[DFT-HSE06] CN (space group Pnnm): unit cell dimension a = 3.912 angstrom, lattice constant b = 5.262 angstrom, c-axis length = 2.357 angstrom, crystallographic density Dx = 3.562 g/cm^3, nearest-neighbor distance averaged over all atoms = 1.423 angstrom, shortest N–neighbor distance in the first coordination shell = 1.423 angstrom [experiment: a = 3.935 Å (single crystal, synchrotron single-crystal XRD, on the paper's own axes)]
[DFT-r2SCAN] ZnMg2As2 (space group Ibam), +3% [001] uniaxial strain: unit cell dimension a = 6.466 angstrom, lattice constant b = 10.78 angstrom, c-axis length = 5.696 angstrom, crystallographic density Dx = 4.414 g/cm^3, nearest-neighbor distance averaged over all atoms = 2.584 angstrom, shortest As–neighbor distance in the first coordination shell = 2.535 angstrom
[DFT-r2SCAN] SnRh6Mo (space group P4/mmm): unit cell dimension a = 3.874 angstrom, c-axis length = 7.788 angstrom, crystallographic density Dx = 11.82 g/cm^3, nearest-neighbor distance averaged over all atoms = 2.691 angstrom, shortest Mo–neighbor distance in the first coordination shell = 2.675 angstrom, longest Mo–neighbour distance in the first coordination sphere = 2.739 angstrom
[DFT-r2SCAN] CoBaF6 (space group R-3m): unit cell dimension a = 7.384 angstrom, c-axis length = 7.115 angstrom, crystallographic density Dx = 4.601 g/cm^3, nearest-neighbor distance averaged over all atoms = 1.966 angstrom
[DFT-r2SCAN] B19 TiPt (space group Pmma): unit cell dimension a = 4.606 angstrom, lattice constant b = 2.763 angstrom, c-axis length = 4.856 angstrom, crystallographic density Dx = 13.06 g/cm^3, nearest-neighbor distance averaged over all atoms = 2.741 angstrom, shortest Pt–neighbor distance in the first coordination shell = 2.741 angstrom [experiment: a = 4.55 Å (powder, X-ray diffraction, on the paper's own axes)]
[DFT-PBEsol] Co6NiGe (space group P-6m2), under biaxial strain of +0.75% in the (0001) plane: unit cell dimension a = 4.996 angstrom, c-axis length = 3.992 angstrom, crystallographic density Dx = 9.330 g/cm^3, nearest-neighbor distance averaged over all atoms = 2.460 angstrom, shortest Co–neighbor distance in the first coordination shell = 2.458 angstrom, longest Co–neighbour distance in the first coordination sphere = 2.531 angstrom
[r2SCAN+D3(BJ)] ZrSn4S4Se6 (space group P3m1): unit cell dimension a = 3.757 angstrom, c-axis length = 30.47 angstrom, crystallographic density Dx = 5.208 g/cm^3, nearest-neighbor distance averaged over all atoms = 2.645 angstrom
[r2SCAN+D3(BJ)] Se2S (space group P21) (remark: doubtful): unit cell dimension a = 4.109 angstrom, lattice constant b = 8.263 angstrom
[DFT-r2SCAN] Al4CuAg2Ir (space group P3m1): unit cell dimension a = 4.225 angstrom, c-axis length = 8.124 angstrom, crystallographic density Dx = 7.661 g/cm^3, nearest-neighbor distance averaged over all atoms = 2.548 angstrom, shortest Cu–neighbor distance in the first coordination shell = 2.439 angstrom, longest Cu–neighbour distance in the first coordination sphere = 2.873 angstrom
[DFT-HSE06] CdMgSe2 (space group Amm2), under biaxial strain of -0.5% in the (100) plane: unit cell dimension a = 4.447 angstrom, lattice constant b = 8.875 angstrom, c-axis length = 11.74 angstrom, crystallographic density Dx = 4.224 g/cm^3, nearest-neighbor distance averaged over all atoms = 2.593 angstrom, shortest Cd–neighbor distance in the first coordination shell = 2.637 angstrom
[DFT-r2SCAN] ZrHf5C2P2 (space group Amm2), under biaxial strain of +1.5% in the (100) plane: unit cell dimension a = 8.512 angstrom, lattice constant b = 3.470 angstrom, c-axis length = 11.05 angstrom, crystallographic density Dx = 10.89 g/cm^3, nearest-neighbor distance averaged over all atoms = 2.354 angstrom, shortest C–neighbor distance in the first coordination shell = 2.232 angstrom
[DFT-PBEsol] Pt5Mn (space group Cmmm): unit cell dimension a = 3.876 angstrom, lattice constant b = 11.67 angstrom, c-axis length = 3.895 angstrom, crystallographic density Dx = 19.41 g/cm^3, nearest-neighbor distance averaged over all atoms = 2.712 angstrom
[r2SCAN+rVV10] Nb3WS7Te (space group Pm), P = 1.5 GPa: unit cell dimension a = 5.757 angstrom, lattice constant b = 3.329 angstrom, c-axis length = 12.31 angstrom, crystallographic density Dx = 5.731 g/cm^3, nearest-neighbor distance averaged over all atoms = 2.463 angstrom, shortest S–neighbor distance in the first coordination shell = 2.396 angstrom
[DFT-r2SCAN] Ni2Zr3HfGe2Si2 (space group Cm), P = 2.5 GPa: unit cell dimension a = 9.788 angstrom, lattice constant b = 3.880 angstrom, c-axis length = 9.541 angstrom, crystallographic density Dx = 8.006 g/cm^3, nearest-neighbor distance averaged over all atoms = 2.478 angstrom, shortest Zr–neighbor distance in the first coordination shell = 2.706 angstrom
[r2SCAN+D3(BJ)] Hf2VSSe5 (space group Cm): unit cell dimension a = 13.73 angstrom, lattice constant b = 3.620 angstrom, c-axis length = 8.691 angstrom, crystallographic density Dx = 6.699 g/cm^3, nearest-neighbor distance averaged over all atoms = 2.551 angstrom, conventional-cell β = 106.7 degrees
[DFT-HSE06] TiHfFeLiO6 (space group R3): unit cell dimension a = 5.170 angstrom, c-axis length = 13.84 angstrom, crystallographic density Dx = 5.989 g/cm^3, nearest-neighbor distance averaged over all atoms = 1.941 angstrom
[DFT-PBEsol] NiPt6Ru (space group P4/mmm): unit cell dimension a = 3.859 angstrom, c-axis length = 7.663 angstrom, crystallographic density Dx = 19.36 g/cm^3, nearest-neighbor distance averaged over all atoms = 2.714 angstrom
[DFT-r2SCAN] H-type lanthanum pyrosilicate (space group P-1): unit cell dimension a = 6.820 angstrom, lattice constant b = 6.875 angstrom, c-axis length = 12.52 angstrom, crystallographic density Dx = 5.090 g/cm^3, nearest-neighbor distance averaged over all atoms = 1.765 angstrom, shortest O–neighbor distance in the first coordination shell = 1.599 angstrom [experiment: a = 6.811, b = 6.866, c = 12.502 Å (single crystal, single-crystal diffraction, on the paper's own axes); La2Si2O7 (monoclinic, P21/c): density = 4.85 g/cm³]
[DFT-r2SCAN] In9LaCa2 (space group P4/mmm): unit cell dimension a = 4.720 angstrom, c-axis length = 14.06 angstrom, crystallographic density Dx = 6.638 g/cm^3, nearest-neighbor distance averaged over all atoms = 3.293 angstrom
[DFT-HSE06] CdMg2S2Te (space group Cmc21), under biaxial strain of +1.5% in the (001) plane: unit cell dimension a = 12.97 angstrom, lattice constant b = 7.395 angstrom, c-axis length = 6.747 angstrom, crystallographic density Dx = 3.620 g/cm^3, nearest-neighbor distance averaged over all atoms = 2.546 angstrom, shortest Te–neighbor distance in the first coordination shell = 2.808 angstrom
[DFT-r2SCAN] TiMnV4Mo2 (space group Pmmn), -1.6% biaxial strain in the (001) plane: unit cell dimension a = 2.969 angstrom, lattice constant b = 4.312 angstrom, c-axis length = 17.09 angstrom, crystallographic density Dx = 7.567 g/cm^3, nearest-neighbor distance averaged over all atoms = 2.538 angstrom, shortest Ti–neighbor distance in the first coordination shell = 2.618 angstrom
[DFT-r2SCAN] wurtzite cadmium(II) telluride: unit cell dimension a = 4.632 angstrom, c-axis length = 7.597 angstrom, crystallographic density Dx = 5.647 g/cm^3, nearest-neighbor distance averaged over all atoms = 2.840 angstrom, shortest Cd–neighbor distance in the first coordination shell = 2.840 angstrom, longest Cd–neighbour distance in the first coordination sphere = 2.844 angstrom [experiment: a = 4.58, c = 7.5 Å (wurtzite), density = 5.9 g/cm³ (wurtzite, 300 K)]
[DFT-PBEsol] Bi2Tl (space group P6/mmm): unit cell dimension a = 5.619 angstrom, c-axis length = 3.356 angstrom, crystallographic density Dx = 11.26 g/cm^3, nearest-neighbor distance averaged over all atoms = 3.281 angstrom [experiment: a = 5.68, c = 3.37 Å (hexagonal AlB2-type, powder XRD)]
[DFT-r2SCAN] Y4CNS2 (space group P2/m): unit cell dimension a = 6.353 angstrom, lattice constant b = 3.672 angstrom, c-axis length = 6.629 angstrom, crystallographic density Dx = 5.051 g/cm^3, nearest-neighbor distance averaged over all atoms = 2.568 angstrom, conventional-cell β = 108.7 degrees